1. In5Sb4Bi [Imm2], -1.5% biaxial strain in the (001) plane: DFT (PBEsol) volume 35 A^3/atom
2. monoclinic TiRuO4 [P21/c], (010) plane strained biaxially by +3%: DFT (PBE) volume 10 A^3/atom
3. PtAgCu2 [P2/m]: SevenNet-0 (machine-learned potential) volume 15 A^3/atom
4. tetragonal TaSbSe5 [I4mm]: DFT (PBE) volume 47 A^3/atom
5. tetragonal CsYSn2O6 [I-42m]: DFT (PBE) volume 14 A^3/atom
6. trigonal CaTiO2Te [P3m1]: SevenNet-0 (machine-learned potential) volume 17 A^3/atom
7. hawleyite (CdS), (111) plane strained biaxially by -3%: DFT (PBE) volume 25 A^3/atom [measured: unstrained CdS (F-43m): volume 24.81 Å³/atom (diffraction)]
8. orthorhombic Sc2PBr [Fmmm], at p = 3 GPa: SevenNet-l3i5 (machine-learned potential) volume 20 A^3/atom
9. trigonal ordered AlP0.5As0.5 [P3m1]: DFT (PBEsol) volume 22 A^3/atom
10. rhombohedral ordered Mg0.5Zn0.5O [R-3m]: DFT (r2SCAN) volume 10 A^3/atom
11. Pb2Ge2S3Se3 [C2/m]: rev-vdW-DF2 volume 24 A^3/atom
12. rhombohedral Cs4ZrSnI12 [R-3m]: PET-MAD-S 1.6+D3(BJ) (machine-learned potential) volume 43 A^3/atom
13. orthorhombic Mg2ZnO3 [Immm], (010) plane strained biaxially by -0.8%: rigid-ion Morse (force field) volume 9 A^3/atom
14. orthorhombic Ir2NiCuAl4 [Cmmm]: SevenNet-0 (machine-learned potential) (remark: doubtful: it relaxed to a cell whose proportions differ from the given one's by over 8%) volume 13 A^3/atom
15. monoclinic PtNi3GeSi3 [Pm], uniaxial strain ε = +3% along [001]: DFT (PBE) volume 14 A^3/atom
16. rhombohedral LaCrO3: DFT (PBEsol) volume 11 A^3/atom [measured: volume 11.79 Å³/atom (diffraction)]
17. trigonal Mo4S2Se3Te3 [P3m1]: PBE+D3(BJ) volume 21 A^3/atom
18. tetragonal GaSb [I-4m2], uniaxial strain ε = -0.75% along [110]: RPBE volume 25 A^3/atom
19. monoclinic FeCo5 [Cm]: DFT (PBEsol) volume 10 A^3/atom
20. orthorhombic PbSi3CGe3 [Pmm2]: DFT (PBEsol) volume 20 A^3/atom
21. trigonal CdMnSeTe [P3m1]: MACE-MPA-0 (machine-learned potential) volume 32 A^3/atom
22. fluorite-type PtSn2 [Fm-3m]: DFT (PBE) volume 23 A^3/atom [measured: volume 22.25 Å³/atom (diffraction)]
23. Pb2ScNbO6 [Pmm2]: r2SCAN+rVV10 volume 14 A^3/atom
24. rhombohedral ordered In0.5Al0.5P [R3m], at p = 8 GPa: DFT (PBE) volume 22 A^3/atom